DFT results

Pb4SnS3Se2 [Imm2], Bi substituting for Pb (site 4 of 4), 1 in 12 by LDA → substitution energy 0.85 eV
monoclinic CsInBr2 [C2/c, monoclinic] by r²SCAN → enthalpy of formation -1.47 eV/atom
Pt5SSe8Te [P3m1], neutral Pt vacancy (site 5 of 5), 45-atom cell by rev-vdW-DF2 → D(E) averaged from about 0.4 eV below to about 0.4 eV above EF 0.345 states/eV per atom
FePd4Pt4 [C2/m] by GGA-PBEsol → atomic volume 14.5 Å³/atom
LiLa2ReO6 [P21/c], (010) surface, 8.5 Å film by r2SCAN+rVV10 → E_vac − E_VBM 4.58 eV
HfTaB4 [P6/mmm], (11-20) surface, 7.8 Å film by rMS-RPBEl (remark: doubtful: it includes the strain energy of another functional's geometry) → surface energy σ 2.83 J/m2
tetragonal Co2Al3 [I4/mmm, tetragonal] by GGA-PBEsol → D(E) averaged from about 0.2 eV below to about 0.2 eV above EF 0.414 states/eV per atom, spin polarization near EF 8.08 %, Hill shear modulus 87.52 GPa, aggregate Young's modulus Y (VRH) 222.2 GPa, elastic stiffness constant C11 239.2 GPa, elastic stiffness constant C12 134.5 GPa
hexagonal MgZnGa [P-6m2, hexagonal], In(Zn) defect, 1 in 12 by HISS → D(E) averaged from about 0.4 eV below to about 0.4 eV above EF 0.238 states/eV per atom
orthorhombic PtNi2CuAl4 [Pmmm, orthorhombic], Mn(Ni) defect (site 2 of 2), 1 in 8 by HSE12s → D(E) averaged from about 0.4 eV below to about 0.4 eV above EF 0.231 states/eV per atom
orthorhombic Pb2Sn2S3Te [Amm2, orthorhombic] by LDA+SOC → theoretical band gap Eg 0.00 eV
monoclinic Sc6Se2S3(010) surface [C2/m, monoclinic], 5.5 Å film by PET-MAD-S 1.6 (machine-learned potential) → surface energy σ 1.13 J/m2
cubic Sn3Sb4 [P-43m, cubic] by Hartree-Fock → theoretical largest gap near EF 4.183 eV, theoretical energy separation between the highest filled and lowest empty states 4.183 eV
tungsten (W), Sb(W) defect, 1 in 32 by r2SCAN+rVV10 → D(E) averaged from about 0.4 eV below to about 0.4 eV above EF 0.443 states/eV per atom
MnSnF6 [P-1], Cu substituting for Mn, 1 in 4 by BEEF-vdW (remark: doubtful) → theoretical largest gap near EF 1.819 eV
Ti8AlSb2 [C2/m] by HISS → D(E) averaged from about 0.4 eV below to about 0.4 eV above EF 0.660 states/eV per atom
monoclinic bismuth sulfobromide (BiSBr) [P21/m, monoclinic], v(Bi) (q = 0) defect, 24-atom cell by r2SCAN+D3(BJ) → average nearest-neighbor outward relaxation at the defect site -0.357 Å, greatest distance moved by any host atom 2.315 Å
TiW2Mn [F-43m], (110) surface, 8.6 Å film by r²SCAN (remark: doubtful) → work function 4.70 eV
Al2BP3 [Imm2] by r2SCAN+D3(BJ) → enthalpy of formation -0.48 eV/atom
tetragonal WPt6Zn [P4/mmm, tetragonal], v(Zn) (q = 0) defect, 32-atom cell, from the pure elements by HSE (remark: doubtful: it includes the strain energy of another functional's geometry) → E_f 2.24 eV
monoclinic RbSnCl2I [P21/m, monoclinic] by r²SCAN → atomic volume 37.0 Å³/atom
BiGaO2S [P4mm], Te substituting for S, 1 in 6 by r²SCAN → substitution energy 1.71 eV
Sr2MnTe2F2 [P-4m2], neutral Sr vacancy, 28-atom cell by r2SCAN+rVV10 (remark: doubtful) → net spin magnetisation per cell 0.443 μ_B, largest atomic spin magnetic moment 4.371 μ_B
triclinic Pb6SSe4Te [P1, triclinic], Pb(i) (q = 0) defect, 36-atom cell, from the pure elements by SOGGA11 (remark: doubtful: it includes the strain energy of another functional's geometry) → E_f 1.94 eV
monoclinic Sr2Pt2Al3(100) surface [C2/m, monoclinic], 9.7 Å film by r2SCAN+SOC → work function 3.01 eV
tetragonal MoCoNi2Si5 [I-4m2, tetragonal], Mo(Co) (q = 0) defect, 45-atom cell by GGA-PBEsol → D(E) averaged from about 0.4 eV below to about 0.4 eV above EF 0.412 states/eV per atom
monoclinic In2GaAlAs4 [Pm, monoclinic], P(As) defect (next to 1 Ga and 3 In), 1 in 16 by GGA-PBEsol → substitution energy -0.14 eV
Ca4Sn2N [I41/amd], (001) surface, 14.3 Å film by HSE → D(E) averaged from about 0.2 eV below to about 0.2 eV above EF 0.595 states/eV per atom
monoclinic Ta2NbIn2Se6 [C2, monoclinic] by r2SCAN+rVV10 → D(E) averaged from about 0.4 eV below to about 0.4 eV above EF 0.311 states/eV per atom
tetragonal cadmium selenide (CdSe) [P42/mnm, tetragonal], (001) surface plane, 8.6 Å film by GGA-PBEsol → theoretical direct gap Eg,dir 1.532 eV; vs measured: bulk CdSe (P63mc): band gap = 1.74 eV (300 K)
SnSiGe2 [P1], neutral Ge vacancy (site 3 of 8), 32-atom cell, from the pure elements by r²SCAN (remark: doubtful) → E_f 2.13 eV
tetragonal Cu5Al2Si [I4/mmm, tetragonal] by GGA-PBEsol → D(E) averaged from about 0.2 eV below to about 0.2 eV above EF 0.282 states/eV per atom
double perovskite lanthanum zinc titanate(010) surface, 11.2 Å film by HSE → theoretical band gap Eg 4.69 eV; vs measured: bulk La2ZnTiO6 (P21/c): band gap = 3.9 eV (powder, diffuse reflectance)